## Li2AlH5 [P4/mmm]
r2SCAN+SOC results
volume: 10.1 Å³/atom

## Ga$_6$AlPSb$_6$ [No. 44], -1% (001) biaxial strain
PET-OMat-S (machine-learned potential) results
volume: 28.2 Å³/atom

## Cd$_3$S$_2$Te [No. 8], P1 site ordering
Stillinger-Weber (force field) results
volume: 27.6 Å³/atom

## ZnCoTe$_2$ [No. 115]
DFT-LDA results
remark: doubtful: it relaxed to a cell whose proportions differ from the given one's by over 8%
volume: 21.0 Å³/atom

## V$_5$Se$_4$ [No. 87]
r2SCAN meta-GGA results
volume: 16.0 Å³/atom

## Zr$_4$Rh$_4$SbAs$_3$ [No. 215], -0.75% uniaxial deformation along [001]
DFT (PBEsol) results
volume: 18.8 Å³/atom

## CoNiGeSi$_3$ [No. 160]
r2SCAN-L results
volume: 13.4 Å³/atom

## LaCuSeSO$_8$ [No. 156]
r2SCAN meta-GGA results
volume: 14.2 Å³/atom

## MoIr$_3$ [No. 139]
r2SCAN meta-GGA results
volume: 14.5 Å³/atom
experiment: MoIr3 (P63/mmc): volume 14.29 Å³/atom (diffraction)

## CrSn2 [P6222]
r2SCAN meta-GGA results
volume: 22.4 Å³/atom
experiment: CrSn2 (Fddd): volume 19.60 Å³/atom (diffraction)

## Pb$_2$Sn$_2$SeS$_3$ [No. 65], -0.5% uniaxial deformation along [001]
HSE06 hybrid DFT results
volume: 26.1 Å³/atom

## PtPd2Tl [P4/mmm], -0.8% biaxial strain in the (001) plane
DFT (PBEsol) results
volume: 16.2 Å³/atom